DFT results

According to PBE, TiZrSi<sub>4</sub> (Amm2, orthorhombic) (+0.5% uniaxial strain along [010]) has a mean atomic volume of 15.6 A^3/atom.
According to LDA, GeSi<sub>3</sub>O<sub>8</sub> (C2, monoclinic) (remark: without LO-TO splitting) has a highest Γ-point phonon frequency of 1133 cm-1.
According to PBE, SnSi<sub>3</sub>O<sub>8</sub> (Immm, orthorhombic) has a mean atomic volume of 9.2 A^3/atom.
At the TPSS level, a two-dimensional crystal of MoO<sub>3</sub> shows a conduction band minimum below the vacuum level of 6.59 eV.
According to r2SCAN, a freestanding sheet of NbTe4W has a ⟨d<sub>NN</sub>⟩ of 2.777 angstrom, a z<sub>max</sub> − z<sub>min</sub> of the atomic positions of 4.253 angstrom, a lattice parameter along the a axis of 3.377 angstrom, a b of 6.552 angstrom and a mean Nb-site bond distance (CN = 8) of 2.863 angstrom.
According to MACE-MPA-0 (machine-learned potential), La5YO9 (P3m1) has a ΔH<sub>f</sub> of -3.59 eV/atom.
At the PBEsol level, TiCoF<sub>6</sub> (Fm-3m, cubic) (-4.5% biaxial strain in the (001) plane, other dimensions held) (remark: not the ground state) shows an average DOS within approximately ±0.2 eV of the Fermi level of 0.700 states/eV per atom, a spin polarisation in the vicinity of the Fermi level of -100 %, a largest local magnetic moment (spin contribution) of 2.511 μ_B, an E<sub>strain</sub> of 55.95 meV/atom and a mean biaxial stress (tension positive) of -16.26 GPa.
At the r2SCAN level, Mo<sub>3</sub>WN<sub>4</sub> (P2/m, monoclinic) (+2.4% biaxial strain in the (010) plane) shows a lattice parameter along the a axis of 5.044 angstrom, a b of 2.800 angstrom, a lattice constant c of 5.833 angstrom, a ρ<sub>calc</sub> of 10.64 g/cc, a ⟨d<sub>NN</sub>⟩ of 2.193 angstrom and a minimum distance from Mo to its nearest neighbors of 2.200 angstrom.
At the PBEsol level, 1T-HfSe<sub>2</sub> shows a theoretical band gap of 0.19 eV. When it is measured, the band gap is 1.13 eV (n-type).
At the LDA level, GeSiN<sub>2</sub>O (Cc, monoclinic) (+1.5% biaxial strain in the (100) plane, other dimensions held) shows a theoretical band gap of 3.47 eV.
According to LAK, CsKCr4As4 (C2/m) (remark: doubtful: it includes the strain energy of another functional's geometry) has a ΔH<sub>f</sub> of -0.03 eV/atom.
According to PBE, NaLiClBr (R3m, rhombohedral) (-1.5% biaxial strain in the (0001) plane) has an E<sub>strain</sub> of 1.560 meV/atom and a mean biaxial stress (tension positive) of -0.775 GPa.
According to SCAN, BeS<sub>2</sub> (Cccm, orthorhombic) (+4.5% biaxial strain in the (001) plane) has an average electron effective mass of 0.43 mₑ.
According to PBE, ScSbSe<sub>3</sub> (Immm, orthorhombic) (at 4 GPa) has a lattice parameter along the a axis of 3.846 angstrom, a b of 5.616 angstrom, a lattice constant c of 21.65 angstrom, a ρ<sub>calc</sub> of 5.733 g/cc, a ⟨d<sub>NN</sub>⟩ of 2.716 angstrom and a mean Se-site bond distance (CN = 6) of 2.895 angstrom.
According to PBE+U, Mg3ZnO4 (Pm-3m) (-0.5% uniaxial strain along [110]) has a theoretical band gap of 2.49 eV.
At the PBE level, Zr<sub>2</sub>YLiO<sub>6</sub> (Amm2, orthorhombic) shows a hole effective mass m<sub>h</sub>* harmonically averaged over directions of 1.786 mₑ.
At the PBE+D3(BJ) level, TeO2 (P43212) (remark: doubtful: it includes the strain energy of another functional's geometry) shows a ΔH<sub>f</sub> of -1.10 eV/atom. In the lab, it shows a formation enthalpy of -77.58 kcal/mol (291 K).
According to LDA, a sheet of WS2 has a lattice parameter along the a axis of 3.130 angstrom, a ⟨d<sub>NN</sub>⟩ of 2.390 angstrom and a z<sub>max</sub> − z<sub>min</sub> of the atomic positions of 3.128 angstrom.
At the r2SCAN level, Zn<sub>2</sub>PI (R3m, rhombohedral) (at 0.5 GPa) shows a theoretical band gap of 1.32 eV.
At the LDA level, rhombohedral BiAgSe<sub>2</sub> (R-3m, rhombohedral) shows a lowest q = 0 optical phonon frequency ν<sub>opt</sub> (minus sign if imaginary) of 74.05 cm-1.
At the PBE level, BeK<sub>4</sub>PAs (R3m, rhombohedral) shows a lattice parameter along the a axis of 5.663 angstrom, a lattice constant c of 25.67 angstrom, a ρ<sub>calc</sub> of 1.896 g/cc, a ⟨d<sub>NN</sub>⟩ of 2.786 angstrom, a minimum distance from Be to its nearest neighbors of 1.990 angstrom and a longest Be bond length in the first coordination shell of 2.096 angstrom.
At the PET-OMat-S (machine-learned potential) level, BaEuNi4P4 (C2/m) shows a mean atomic volume of 17.2 A^3/atom.
At the PBE level, MoHfN<sub>2</sub> (P-6m2, hexagonal) (-1.5% biaxial strain in the (0001) plane) shows a lattice parameter along the a axis of 3.584 angstrom, a lattice constant c of 4.478 angstrom, a ρ<sub>calc</sub> of 10.08 g/cc, a ⟨d<sub>NN</sub>⟩ of 2.069 angstrom, a minimum distance from N to its nearest neighbors of 2.069 angstrom and a longest N bond length in the first coordination shell of 2.239 angstrom.
According to MACE-MPA-0 (machine-learned potential), Pd<sub>4</sub>GeSi (P-6m2, hexagonal) has a C<sub>11</sub> of 176.8 GPa, a C<sub>12</sub> of 239.3 GPa, a C<sub>13</sub> of 120.6 GPa, a C<sub>33</sub> of 183.1 GPa and a C<sub>44</sub> of 30.60 GPa.
At the PET-OMat-S (machine-learned potential) level, TaNbTi<sub>2</sub>Si<sub>4</sub> (Pmmm, orthorhombic) (remark: without LO-TO splitting) shows a highest Γ-point phonon frequency of 384 cm-1.
According to r2SCAN, wurtzite InN (remark: without LO-TO splitting) has a highest Γ-point phonon frequency of 573 cm-1. In experiments on InN (F-43m), the highest zone-centre phonon is 457 cm⁻¹ (film, Raman scattering).
According to rVV10, orthorhombic PdSe2 (Pbca) has a mean atomic volume of 21.2 A^3/atom. Experimentally, it has a volume of 21.20 Å³/atom (diffraction).
According to PW91, CrHfCN (P3m1, trigonal) has an average DOS within approximately ±0.2 eV of the Fermi level of 0.410 states/eV per atom and an average Fermi velocity of 3.068 10⁵ m/s.
At the AM05 level, Ru<sub>2</sub>TaTi (P4/mmm, tetragonal) (+1% biaxial strain in the (110) plane) shows a mean atomic volume of 14.8 A^3/atom.
At the HSE06@PBE level, Mg<sub>5</sub>Ge<sub>3</sub>O<sub>8</sub> (Cm, monoclinic) (at 1 GPa) shows a theoretical E<sub>g</sub>^dir of 2.718 eV.
According to r2SCAN, ZrNbBa<sub>2</sub>O<sub>6</sub> (P4/mmm, tetragonal) has an average DOS within approximately ±0.2 eV of the Fermi level of 0.228 states/eV per atom.
According to PW91, a two-dimensional crystal of GaHO<sub>2</sub> (on the lattice of AuHO2) has an ionization energy of 6.08 eV.